CoCrS2Br2, sheet, +0.5% biaxial strain in its plane | PBE | mean nearest-neighbor separation: 2.364 Å | thickness between the outermost atoms: 5.541 Å | shortest S–neighbor distance in the first coordination shell: 2.265 Å | d_max from S to its first coordination shell: 2.384 Å
FeO [Fm-3m] | LDA | magnetic moment per atom: 1.96 μB per atom
B2 NiSi [Pm-3m] | RPBE | V/N: 11.8 A^3/atom; vs experiment: NiSi (Pnma): volume = 12.09 Å³/atom (diffraction)
PbSnO2, two-dimensional crystal, -0.75% uniaxial strain along a shortest lattice vector | PBEsol (remark: doubtful) | ionization potential: 5.74 eV
bcc potassium metal | PBE (remark: doubtful) | lattice parameter a: 5.237 Å | mean nearest-neighbor separation: 4.536 Å; vs experiment: a = 5.344 Å
Nb3WO8 [C2/m, no. 12], -0.75% biaxial strain in the (001) plane | PBEsol | near-Fermi-level density of states (DOS, window half-width ≈ 0.4 eV): 0.435 states/eV per atom | strain energy per atom: 1.106 meV atom⁻¹ | average in-plane stress (tensile positive): -2.128 GPa
ordered W0.25Mo0.75S2 [P-6m2, no. 187], +1% biaxial strain in the (0001) plane | PET-OMat-S+D3(BJ) (machine-learned potential) | V/N: 17.8 A^3/atom
ordered Ni3Ge0.5Si0.5 [P4/mmm, no. 123], -2% biaxial strain in the (001) plane | PBEsol | V/N: 10.5 A^3/atom
HfS3 (hafnium trisulfide) [P2_1/m, no. 11], +4.5% biaxial strain in the (001) plane, other dimensions held | PBE0 | computed VBM–CBM gap: 3.02 eV; vs experiment: unstrained HfS3 (ZrSe3 type, P21/m): optical gap = 1.95 eV (diffuse reflectance spectroscopy)
Ga3Al3AsP5 [P1, no. 1], at 2 GPa | PBE | V/N: 20.8 A^3/atom
ordered Ta0.5Nb0.5Co3 [P-6m2, no. 187], +1.5% uniaxial strain along [11-20] | PET-OMat-S (machine-learned potential) | V/N: 12.1 A^3/atom
ThPt2Si2 [I4/mmm] | LDA | near-Fermi-level density of states (DOS, window half-width ≈ 0.2 eV): 0.503 states/eV per atom
K2CuLaCl6 [Fm-3m, no. 225], at 8 GPa | PBEsol | V/N: 23.8 A^3/atom
YInN2 [R-3m, no. 166] | PBEsol | effective mass of electrons: 0.18 m_e
PbGeSiO6 [P2, no. 3] | SCAN | effective mass of electrons: 0.66 m_e
RhSi (rhodium silicide) [P2_1/c, no. 14], -2.25% biaxial strain in the (001) plane, other dimensions held | PBE | near-Fermi-level density of states (DOS, window half-width ≈ 0.2 eV): 0.087 states/eV per atom | average in-plane stress (tensile positive): -13.60 GPa
MgPtAgGa [F-43m, no. 216], at 2 GPa | PBEsol | V/N: 15.6 A^3/atom
LaScO3 (lanthanum scandate) [P3m1, no. 156] | PBE | computed VBM–CBM gap: 3.51 eV; vs experiment: LaScO3 (Pnma): band gap = 6.0 eV (onset of optical conductivity)
ordered Si0.5Ge0.5 [P-3m1, no. 164], -4.5% uniaxial strain along [0001] | r²SCAN (remark: without LO-TO splitting) | highest Γ-point phonon frequency: 521 cm-1; vs experiment: Si0.5Ge0.5 (diamond-type random alloy, Fd-3m): highest zone-centre phonon = 490 cm⁻¹ (film, 300 K, Raman scattering)
ordered Ge0.125Si0.875 [P-43m, no. 215] | PBEsol0 | computed minimum direct energy gap: 1.544 eV
BaSrSnTiO6 [Pmmm] | PBEsol | computed minimum direct energy gap: 2.923 eV
simple cubic silicon, at 2.5 GPa | PBE | near-Fermi-level density of states (DOS, window half-width ≈ 0.2 eV): 0.423 states/eV per atom | Fermi-surface average of vF: 13.14 10⁵ m/s
Ti3SnSe8, sheet, +1% biaxial strain in its plane | PBEsol | mean nearest-neighbor separation: 2.567 Å | thickness between the outermost atoms: 3.085 Å | shortest Ti–neighbor distance in the first coordination shell: 2.554 Å | d_max from Ti to its first coordination shell: 2.567 Å
dhcp aluminum, +2% biaxial strain in the (0001) plane | r²SCAN | lowest optical-branch frequency at the BZ center (negative for an imaginary mode): 100.4 cm-1